DFT results

PBE+D3(BJ) predicts that AsF5 (I4/m) (at 1.5 GPa) (remark: without LO-TO splitting) has a highest Γ-point phonon frequency of 738 cm^-1.

SCAN predicts that a 2D slab of NbOBrI has a VBM depth below vacuum of 5.60 eV.

PET-OMat-S (machine-learned potential) gives MgMnSc4Se8 (F-43m) a Voigt–Reuss–Hill shear modulus of 20.40 GPa, an E_VRH of 54.71 GPa, an elastic constant C11 of 75.20 GPa, an elastic constant C12 of 48.35 GPa and an elastic constant C44 of 27.00 GPa.

LDA gives GaSe (Fm3̄m) a density of electronic states g(E) within roughly 0.2 eV on either side of the Fermi level of 0.400 states/eV per atom and an average electron speed at the Fermi level of 10.19 10⁵ m/s.

PW91 gives FeNiO₂ (Fd3̄m) (remark: not the ground state; doubtful: it includes the strain energy of another functional's geometry) a ΔE_f of -0.67 eV per atom.

PBE0@PBE gives a sheet of ZrAsBr (+2.4% uniaxial strain in its plane, at right angles to a shortest lattice vector, other dimensions held) a theoretical E_g^dir of 3.154 eV.

LAK predicts that La₂ZnTi₃O₁₀ (I4̄m2) has a theoretical band gap of 2.77 eV.

GFN1-xTB (tight binding) predicts that GeSi₁₃ (R3m) has a theoretical band gap of 0.53 eV.

Measurements on unstrained ZnGeN2 (Pna21) find a volume of 11.40 Å³/atom (diffraction). CHGNet 0.3.0+D3(BJ) (machine-learned potential) gives orthorhombic ZnGeN2 (Pna21) (+2.4% biaxial strain in the (001) plane) a cell volume per atom of 11.7 Å³ per atom.

PET-MAD-S 1.6 (machine-learned potential) predicts that NiSb2 (Pnnm) (-1.6% biaxial strain in the (010) plane) has a lowest Γ-point phonon frequency excluding acoustic modes (imaginary reported as negative) of 87.70 cm^-1.

In the lab, PtFe (P4/mmm) shows a net moment of 1.7 μB/atom. PBEsol predicts that L10 PtFe (P4/mmm) has a magnetization M of 1.61 μB per atom.

PBE predicts that CoCu₃ (Pm3̄m) has a theoretical band gap of 0.00 eV.

r2SCAN predicts that Ga₃As₂Sb (I4̄m2) has a Debye temperature from elastic wave velocities of 316.2 K.

PET-OMat-S (machine-learned potential) predicts that Mn₂PI (P3m1) (remark: not the ground state; doubtful: it relaxed to a cell whose proportions differ from the given one's by over 8%) has a ΔE_f of 0.04 eV per atom.

PBE gives Ruddlesden–Popper Sr₃Ru₂O₇ (I4/mmm) (under uniaxial strain of +2% in the [100] direction) a density of electronic states g(E) within roughly 0.4 eV on either side of the Fermi level of 0.383 states/eV per atom, a spin polarization around the Fermi energy of -27.14 %, a highest spin magnetic moment among all atomic sites of 1.090 μ_B and a uniaxial normal stress (compression negative) of 4.389 GPa.

MACE-MPA-0 (machine-learned potential) gives Pb₂BiNbO₆ (Amm2) a cell volume per atom of 17.6 Å³ per atom.

PBEsol gives VWO₅ (Pmn2₁) a density of electronic states g(E) within roughly 0.4 eV on either side of the Fermi level of 0.256 states/eV per atom, a spin polarization around the Fermi energy of 62.50 % and a highest spin magnetic moment among all atomic sites of 0.670 μ_B.

mBJ gives Ni2GeO4 (Fd-3m) (+1.5% biaxial strain in the (001) plane, other dimensions held) an electron effective mass of 0.41 mₑ.

PBEsol gives Mn2NCl (Pm) a density of electronic states g(E) within roughly 0.4 eV on either side of the Fermi level of 0.523 states/eV per atom.

PBE gives CdIn₂Se₂Te₂ (Ama2) a theoretical band gap of 0.20 eV.

r2SCAN predicts that HfMo2C2Si (P3m1) has a density of electronic states g(E) within roughly 0.2 eV on either side of the Fermi level of 0.742 states/eV per atom.

PBE predicts that FeCo2Pt (P2/m) has a theoretical band gap of 0.00 eV.

PBEsol gives TaW (Cmmm) a density of electronic states g(E) within roughly 0.2 eV on either side of the Fermi level of 0.712 states/eV per atom and an average electron speed at the Fermi level of 6.610 10⁵ m/s.

In experiments on unstrained TaMn2 (P63/mmc), the volume is 13.26 Å³/atom (diffraction). MACE-MPA-0 (machine-learned potential) predicts that TaMn₂ (P6₃/mmc) ((101̄0) plane strained biaxially by -3%) has a cell volume per atom of 12.7 Å³ per atom.

rSCAN gives CSi₅N₈ (F4̄3m) an electron effective mass of 0.41 mₑ.

PBE+U predicts that AgCrMnO₄ (Cmcm) has a cell volume per atom of 12.9 Å³ per atom.

r2SCAN gives Ti₂SiGe (Pmmm) (remark: doubtful: it includes the strain energy of another functional's geometry) a ΔE_f of -0.48 eV per atom.

PBE+D3(BJ) predicts that Al₂SeS (P6̄m2) (lattice fixed to that of Ga₂SeS) has an electron effective mass of 0.62 mₑ.

PBE0@PBE gives LiInHf₂O₆ (R3) (ε = +2% along [0001], all other strain components zero) a theoretical E_g^dir of 6.551 eV.

In experiments on SiC (α, hexagonal, P63mc), the hole mass is 1 m_e. LDA predicts that SiC (P-6m2) (remark: doubtful) has a hole effective mass (harmonic mean over directions) of 0.698 mₑ.

r2SCAN gives spiroffite (Mn₂Te₃O₈) a highest spin magnetic moment among all atomic sites of 4.540 μ_B.

PBEsol predicts that NbSiC₂ (P3m1) (under uniaxial strain of +0.75% in the [11̄00] direction) has a density of electronic states g(E) within roughly 0.2 eV on either side of the Fermi level of 0.234 states/eV per atom, an energy relative to the unstrained structure of 0.580 meV atom⁻¹ and a uniaxial normal stress (compression negative) of 2.159 GPa.